Calculated properties

DFT-PBEsol gives CoRuAl [P3m1] (remark: without LO-TO splitting) a highest optical phonon frequency at Γ of 367 1/cm. PET-OMAD-S (machine-learned potential) gives PbSn2ZnS4 [P2/m] (remark: without LO-TO splitting) a highest optical phonon frequency at Γ of 247 1/cm. SevenNet-l3i5 (machine-learned potential) gives TaV2C2 [Cmc21] (remark: without LO-TO splitting) a highest optical phonon frequency at Γ of 656 1/cm. PET-OMat-S (machine-learned potential) gives Pd2PtCu5 [Cmmm] (remark: without LO-TO splitting) a highest optical phonon frequency at Γ of 232 1/cm. DFT-PBEsol gives CuGaSiTe4 [I-4] (remark: without LO-TO splitting) a highest optical phonon frequency at Γ of 343 1/cm. PET-MAD-S 1.6 (machine-learned potential) predicts that InGaAlAs3 [P3m1] (remark: without LO-TO splitting) has a highest optical phonon frequency at Γ of 363 1/cm. MACE-MPA-0 (machine-learned potential) predicts that niobium disulfide [I41/a] (remark: doubtful: it relaxed to a cell whose proportions differ from the given one's by over 8%; without LO-TO splitting) has a highest optical phonon frequency at Γ of 362 1/cm. Experimentally, NbS2 (3-layer polytype, R3m) has a highest zone-centre phonon of 450 cm⁻¹ (Raman spectroscopy). DFT-PBEsol gives LiAgPbN2 [P-4m2] (remark: without LO-TO splitting) a highest optical phonon frequency at Γ of 459 1/cm.